Calculated properties

[GW (G0W0@PBE)] vacancy-ordered double perovskite rubidium hexachlorotitanate: computed minimum direct band gap = 4.951 eV
[PBE+D3(BJ)] BiAg2O3 in Pc, +2.25% shear, axes [100] and [010]: computed minimum direct band gap = 0.803 eV [lab value: BiAg2O3 (Pnn2): optical gap = 1.25 eV (roughly, at an unstated temperature, by spectroscopic ellipsometry, on a polycrystal)]
[HSE06] Al4PAs2Sb in Cm: computed minimum direct band gap = 1.690 eV
[PBEsol] NaAlTe2 in I4/mcm, -1.5% biaxial strain in the (001) plane, other dimensions held: computed minimum direct band gap = 1.202 eV
[HSE06@PBE] monoclinic lithium metaborate, under biaxial strain of -1.5% in the (001) plane, other dimensions fixed: computed minimum direct band gap = 7.606 eV [lab value: unstrained LiBO2 (P21/c): optical gap = 7.56 eV (vacuum-UV transmission cutoff)]
[GW (G0W0@PBE)] cubic perovskite yttrium orthoaluminate, external pressure of 15 GPa: computed minimum direct band gap = 5.433 eV
[PBEsol] Ge3Si3N8 in Pm, at 4 GPa: computed minimum direct band gap = 3.481 eV
[GW (G0W0@PBE)] InGaN2 in P3m1: computed minimum direct band gap = 1.103 eV [lab value: In0.5Ga0.5N (alloy, wurtzite, P63mc): band gap = 1.75 eV (film, 295 K, optical absorption)]
[PBE+D3(BJ)] In4TeSe2S in P3m1: computed minimum direct band gap = 0.327 eV
[r2SCAN] GaAl2In5Te8 in C2: computed minimum direct band gap = 1.010 eV
[PBE0] CdMgTe2 in I-42d: computed minimum direct band gap = 3.038 eV
[HSE06] Li2Na2TeSe3 in P3m1, external pressure of 0.5 GPa: computed minimum direct band gap = 0.883 eV
[HSE06@PBE] CaAl2Si2-type Cd2BaAs2: computed minimum direct band gap = 0.697 eV [lab value: band gap = 0.73 eV (powder, photoluminescence)]
[PBE] Ga4Al2P5As in Pmm2, -1.5% uniaxial strain along [010]: computed minimum direct band gap = 1.504 eV
[GW (G0W0@PBE)] tetragonal PbTiO3 in P4mm: computed minimum direct band gap = 3.910 eV
[PBE] SnTiPb2O6 in P4mm, ε_biax = +3.6% in the (110) plane: computed minimum direct band gap = 1.996 eV